DFT results

* ZnZrO₃ (space group R3̄, #148): SevenNet-0 (machine-learned potential) volume 12.1 Å³/atom
* PdSe2 (space group Pa-3): BEEF-vdW volume 21.2 Å³/atom; vs experimental value: PdSe2 (Pbca): volume 21.20 Å³/atom (diffraction)
* TaNbPt₃ (space group Cmcm, #63): PET-OMAD-S (machine-learned potential) volume 15.7 Å³/atom
* Ca₂Ir₃Si (space group R3̄m, #166): MS2 volume 17.1 Å³/atom
* La₃ZnIn₂ (space group P4/mmm, #123): PET-MAD-S 1.6 (machine-learned potential) volume 28.8 Å³/atom
* ZrNbVN₃ (space group P3̄m1, #164): optB86b-vdW volume 10.4 Å³/atom
* Ba₂SrAg (space group P4/mmm, #123): rMS-RPBEl volume 48.9 Å³/atom
* Pb₃CdSeTe₃ (space group Amm2, #38): HISS volume 33.2 Å³/atom
* Ag₂CuAl₆ (space group P3̄m1, #164): r2SCAN volume 17.5 Å³/atom
* CdGePAs (space group I212121): LDA volume 22.9 Å³/atom
* BaCuGe₃ (space group I4mm, #107): r2SCAN volume 21.2 Å³/atom
* ordered PbS₀.₂₅Se₀.₇₅ (space group R3̄m, #166): rev-vdW-DF2 volume 29.8 Å³/atom
* RbIO3 (space group R3c): r2SCAN volume 18.7 Å³/atom; vs experimental value: RbIO3 (Pm-3m): volume 18.47 Å³/atom (diffraction)
* KRbLaYTe₃S (space group Pm, #6): LDA volume 33.5 Å³/atom
* WMo₂Cr (space group P4/mmm, #123): PET-OMAD-S (machine-learned potential) volume 14.5 Å³/atom
* Ti₃Mn₂Fe (space group P4/mmm, #123), +1.5% equibiaxial strain in (001): PET-OMat-S (machine-learned potential) volume 13.4 Å³/atom
* MoN (space group P63/mmc), -0.75% uniaxial strain along [0001]: PBEsol volume 9.8 Å³/atom; vs experimental value: unstrained MoN (P63mc): volume 10.01 Å³/atom (diffraction)
* MgCdZnTe₃ (space group Imm2, #44): PBEsol+D3(BJ) volume 30.5 Å³/atom
* NaLi₂F₃ (space group I4/mmm, #139): PBEsol volume 10.6 Å³/atom
* SrLaAu2Ga2 (space group P-3m1): r2SCAN volume 24.7 Å³/atom
* ZnGaAlO₄ (space group I4̄, #82): HISS volume 12.3 Å³/atom
* CuHg₂GaTe₂S₂ (space group C2, #5): HSEsol volume 25.5 Å³/atom
* NbCuAg (space group P6₃/mmc, #194): rVV10 volume 16.0 Å³/atom
* Ru₅PtAl₆ (space group C2/m, #12): r2SCAN volume 13.3 Å³/atom